First-principles data

crystal; space group; system; theory; remark; result; observed
ordered Sn0.25Ge0.25Si0.5O2; Imm2, no. 44; -; r2SCAN meta-GGA; -; "reciprocal of the direction-averaged inverse hole effective mass 1.354 m_0; highest phonon frequency at q = 0 for the cell used in the calculation 914.5 cm^-1"; -
half-Heusler NiTiSi; -; -; GGA-PBEsol; -; reciprocal of the direction-averaged inverse hole effective mass 1.125 m_0; -
Mg3Hg3SeS5; P31m, no. 157; -; GGA-PBEsol; -; "reciprocal of the direction-averaged inverse hole effective mass 0.257 m_0; ΔE_mix vs. P3m1 HgMgS2 and P3m1 HgMgSe2 -3.952 meV per atom"; -
GeSb2Se2Te2; R3m; -; TPSS; -; reciprocal of the direction-averaged inverse hole effective mass 0.312 m_0; -
ordered InAl0.5Ga0.5O3; Cm, no. 8; -; GGA-PBEsol; doubtful; reciprocal of the direction-averaged inverse hole effective mass 8.739 m_0; -
lanthanum scandium oxide; R-3c, no. 167; -; BLYP; -; reciprocal of the direction-averaged inverse hole effective mass 0.862 m_0; -
ZrHfPbBaO6; Pmmm, no. 47; -; r²SCAN+rVV10; doubtful; reciprocal of the direction-averaged inverse hole effective mass 0.576 m_0; -
MoSTe; -; two-dimensional crystal; r2SCAN meta-GGA; -; reciprocal of the direction-averaged inverse hole effective mass 3.583 m_0; -
Hf2N2S; P63/mmc, no. 194; -; revPBE; -; reciprocal of the direction-averaged inverse hole effective mass 0.423 m_0; -
Y3InAlN5; Imm2; -; GGA-PBEsol; -; reciprocal of the direction-averaged inverse hole effective mass 0.502 m_0; -
ordered In0.4Ga0.2Al0.4As; R3m, no. 160; -; r²SCAN+rVV10; -; reciprocal of the direction-averaged inverse hole effective mass 0.164 m_0; -
sodium bismuth disulfide; I41/amd, no. 141; -; r2SCAN meta-GGA; -; reciprocal of the direction-averaged inverse hole effective mass 0.146 m_0; -
α-zirconium nitride iodide; Pmmn, no. 59; -; DFT-LDA; -; reciprocal of the direction-averaged inverse hole effective mass 0.345 m_0; -
ordered Mg0.8Zn0.2O; C2/m, no. 12; -; r²SCAN+rVV10; -; reciprocal of the direction-averaged inverse hole effective mass 1.244 m_0; -
AgMg2GaS4; Pmn21; -; mBJ; -; reciprocal of the direction-averaged inverse hole effective mass 2.086 m_0; -
ordered Cs2Na1.5Li0.5SiO4; P1, no. 1; -; GGA-PBEsol; doubtful; reciprocal of the direction-averaged inverse hole effective mass 5.438 m_0; -
ordered Ta0.5Nb0.5SbO5; P1, no. 1; -; GGA-PBE; doubtful; reciprocal of the direction-averaged inverse hole effective mass 3.500 m_0; -
Sn3S4Se2; C2/m, no. 12; -; rVV10; doubtful; reciprocal of the direction-averaged inverse hole effective mass 0.599 m_0; -
beta-indium(II) selenide; -; -; r²SCAN+D3(BJ)-ATM; -; reciprocal of the direction-averaged inverse hole effective mass 0.237 m_0; InSe (3-layer polytype, R3m): hole mass 0.73 m_e (in the basal plane, photoluminescence of acceptor levels)
zirconium(IV) molybdate; P-3m1, no. 164; two-dimensional crystal, 1 ML; DFT-LDA; doubtful; reciprocal of the direction-averaged inverse hole effective mass 5.345 m_0; -
ordered Cd0.25Mg0.25Zn0.5S0.75Se0.25; Cm, no. 8; -; r2SCAN meta-GGA; -; "reciprocal of the direction-averaged inverse hole effective mass 0.481 m_0; ΔE_mix vs. R3m CdZn3S3Se and R3m CdMg3S3Se 5.567 meV per atom"; -
MnP2SnSe6; -; two-dimensional crystal; r2SCAN meta-GGA; -; "reciprocal of the direction-averaged inverse hole effective mass 0.501 m_0; largest local spin magnetic moment μ_spin 4.261 μ_B"; -
MgP2SnS6; C2; sheet, 1 layer; rev-vdW-DF2; -; reciprocal of the direction-averaged inverse hole effective mass 0.824 m_0; -
ordered MoS0.5Se1.5; P21/m, no. 11; two-dimensional crystal, 2 monolayers; vdW-DF; -; reciprocal of the direction-averaged inverse hole effective mass 1.322 m_0; -